First-principles data

VZrCN (space group R3m, rhombohedral), uniaxial [0001] strain of +1%; r²SCAN; a-axis lattice constant 3.112 angstrom; lattice constant c 15.32 angstrom; crystal density 6.522 g/cm³; average nearest-neighbor distance 2.165 angstrom; shortest V–neighbor distance in the first coordination shell 2.105 angstrom; longest V–neighbour distance in the first coordination sphere 2.179 angstrom
Bi₆O₈S (space group R3̄, rhombohedral); PBEsol; a-axis lattice constant 6.741 angstrom; lattice constant c 19.89 angstrom; crystal density 8.997 g/cm³; average nearest-neighbor distance 2.226 angstrom; shortest Bi–neighbor distance in the first coordination shell 2.150 angstrom
C₁₃H₆F₄O₄S (space group P2₁2₁2₁, orthorhombic); rVV10; a-axis lattice constant 6.151 angstrom; lattice constant b 7.351 angstrom; lattice constant c 26.28 angstrom; crystal density 1.869 g/cm³; average nearest-neighbor distance 1.281 angstrom; vs experimental value: a = 6.252, b = 7.372, c = 26.471 Å (single crystal, 120 K, single-crystal X-ray diffraction, on the paper's own axes)
Cd₂Zn₂Se₃Te (space group C2, monoclinic), +1% isotropic strain within the (001) plane; HSE06; a-axis lattice constant 13.48 angstrom; lattice constant b 6.105 angstrom; lattice constant c 5.992 angstrom; crystal density 5.420 g/cm³; average nearest-neighbor distance 2.554 angstrom; shortest Zn–neighbor distance in the first coordination shell 2.492 angstrom
Mo-W-Co-Ni compound MoWCo₄Ni₂ (space group Cmmm, orthorhombic), +2.4% isotropic strain within the (010) plane; r²SCAN; a-axis lattice constant 5.225 angstrom; lattice constant b 6.797 angstrom; lattice constant c 5.226 angstrom; crystal density 11.32 g/cm³; average nearest-neighbor distance 2.510 angstrom; shortest Mo–neighbor distance in the first coordination shell 2.510 angstrom
Hg₅SSeTe₃ (space group R3m, rhombohedral), +1.6% isotropic strain within the (0001) plane; r²SCAN; a-axis lattice constant 4.584 angstrom; lattice constant c 54.49 angstrom; crystal density 7.518 g/cm³; average nearest-neighbor distance 2.728 angstrom; shortest Te–neighbor distance in the first coordination shell 2.823 angstrom; longest Te–neighbour distance in the first coordination sphere 2.846 angstrom
Pb2BiTaO6 (space group C2/m), -2% biaxial strain in the (100) plane; PBEsol; a-axis lattice constant 10.09 angstrom; lattice constant b 5.754 angstrom; lattice constant c 5.968 angstrom; crystal density 10.30 g/cm³; average nearest-neighbor distance 2.120 angstrom; shortest Pb–neighbor distance in the first coordination shell 2.490 angstrom
lead tin zinc telluride Pb₂SnZnTe₄ (space group P4/mmm, tetragonal); r²SCAN; a-axis lattice constant 4.508 angstrom; lattice constant c 12.54 angstrom; crystal density 7.228 g/cm³; average nearest-neighbor distance 3.018 angstrom; shortest Pb–neighbor distance in the first coordination shell 3.052 angstrom; longest Pb–neighbour distance in the first coordination sphere 3.216 angstrom